## Sn2TeSSe2, free-standing 2D crystal, +1.5% biaxial strain in its plane
PBE results
average nearest-neighbor distance ⟨d_NN⟩: 2.739 angstrom
z_max − z_min of the atomic positions: 3.463 angstrom
minimum first-shell coordination distance d_min of Se: 2.747 angstrom
maximum first-shell Se–neighbour separation r_max: 2.788 angstrom

## Ba2ZrHfO6 (P4/mmm), on the lattice of Ba2ZrTiO6
PBE results
effective mass of electrons: 0.45 m_e

## SnSi2Ge3 (Imm2, no. 44)
PBEsol+SOC results
remark: doubtful: the gap is so narrow that the bands may be crossed or inverted
calculated band-gap energy: 0.1 eV

## Y2In2AlN5 (yttrium indium aluminum nitride) (R-3m, no. 166), +3% biaxial strain in the (0001) plane
PBE results
directional harmonic mean hole mass ⟨1/m_h*⟩⁻¹: 0.676 m_e

## Bi2Te2Se, free-standing 2D crystal, +3% biaxial strain in its plane
PBE results
remark: doubtful
IP: 6.1 eV

## Ba2ZrSnO6 (barium zirconium tin oxide) (Fm-3m, no. 225)
rigid-ion Morse (force field) results
mean atomic volume: 14 Å3/atom

## LiIn3 (P63/mmc)
revPBE results
remark: doubtful
DOS near E_F (about ±0.2 eV): 0.382 states/eV per atom

## Sn2HfGeN4 (Cm, no. 8), +2.25% uniaxial strain along [100]
PBE results
a-axis lattice constant: 9.745 angstrom
lattice parameter b: 5.876 angstrom
unit-cell edge length c: 5.326 angstrom
density: 7.058 g/cc
average nearest-neighbor distance ⟨d_NN⟩: 2.001 angstrom
minimum first-shell coordination distance d_min of Hf: 2.034 angstrom

## Sr4Te3Se (Pm-3m)
PBEsol results
Voigt-Reuss-Hill Poisson ratio ν_VRH: 0.244
v_L (polycrystal): 3.749 km/s
S-wave velocity of the polycrystalline material: 2.183 km/s
θ_D from the mean sound velocity: 221.0 K

## NaBiSn2O6 (P4mm)
PBE results
E_form: -1.4 eV/atom

## antiperovskite Mn3ZnC (Pm-3m), no spin
PW91 results
remark: doubtful: it includes the strain energy of another functional's geometry
energy relative to the FM-initialized state: 266.4 meV per Mn atom

## CuGaBr4 (copper gallium bromide) (P2/m, no. 10)
r²SCAN+D3(BJ) results
E_form: -0.8 eV/atom

## Mo4SSe7 (Cm, no. 8), at 2 GPa
r²SCAN+rVV10 results
mean atomic volume: 20 Å3/atom

## B4 magnesium sulfide
PBEsol results
density: 2.075 g/cc
average nearest-neighbor distance ⟨d_NN⟩: 2.445 angstrom
a-axis lattice constant: 4.028 angstrom
unit-cell edge length c: 6.420 angstrom
mean distance d_avg of the 4 nearest atoms from the Mg site: 2.447 angstrom
expt.: MgS (NaCl type, Fm-3m): density 2.66 g/cm³

## cubic scandium nitride
PBE results
mean atomic volume: 12 Å3/atom
expt.: volume 10.94 Å³/atom (diffraction)

## ScAl3N4 (scandium aluminum nitride) (Cm, no. 8)
PBEsol results
remark: doubtful
directional harmonic mean hole mass ⟨1/m_h*⟩⁻¹: 1.771 m_e

## NbWS4 (P-6m2), +4.5% biaxial strain in the (0001) plane
PBE+D3(BJ) results
DOS near E_F (about ±0.2 eV): 0.487 states/eV per atom
ΔE vs. the undeformed cell: 58.21 meV per atom
mean in-plane stress σ_∥ (positive = tensile): 10.41 GPa

## chalcopyrite CuInSe2 (I-42d), +0.75% biaxial strain in the (001) plane
PBEsol results
ΔE vs. the undeformed cell: 0.455 meV per atom
mean in-plane stress σ_∥ (positive = tensile): 0.448 GPa

## TiMoN2 (titanium molybdenum nitride) (P-3m1, no. 164)
LDA results
E_form: -1.4 eV/atom

## Mg2VO4 (magnesium vanadium oxide) (Fd-3m, no. 227), spins ferromagnetic
r2SCAN results
E_form: -2.9 eV/atom

## YAlO3 (R-3c), +2.25% shear strain between [0001] and [1-100]
PBEsol results
remark: without LO-TO splitting
highest optical phonon frequency at Γ: 764 cm-1

## cubic SrTiO3 (Pm-3m)
r2SCAN results
VRH shear modulus G: 122.0 GPa
modulus of elasticity (Hill average): 301.1 GPa
elastic stiffness c11: 351.2 GPa
elastic stiffness c12: 106.8 GPa
elastic stiffness c44: 122.0 GPa
expt.: shear modulus 116.78 GPa (perovskite, 298 K, Hill average of single-crystal elastic constants, ultrasonic pulse), Young's modulus 285 GPa, C11 316 GPa (cubic perovskite), C12 100.64 GPa (cubic, single crystal, 298 K), C44 123.6 GPa (single crystal, 293 K, ultrasonic)

## MgZnSn4O10 (magnesium zinc tin oxide) (Amm2, no. 38), -2% biaxial strain in the (001) plane
r2SCAN results
mean atomic volume: 13 Å3/atom

## ScFe6Ge6 (P6/mmm)
PBE results
magnetic moment per atom: 0.8 μ_B/atom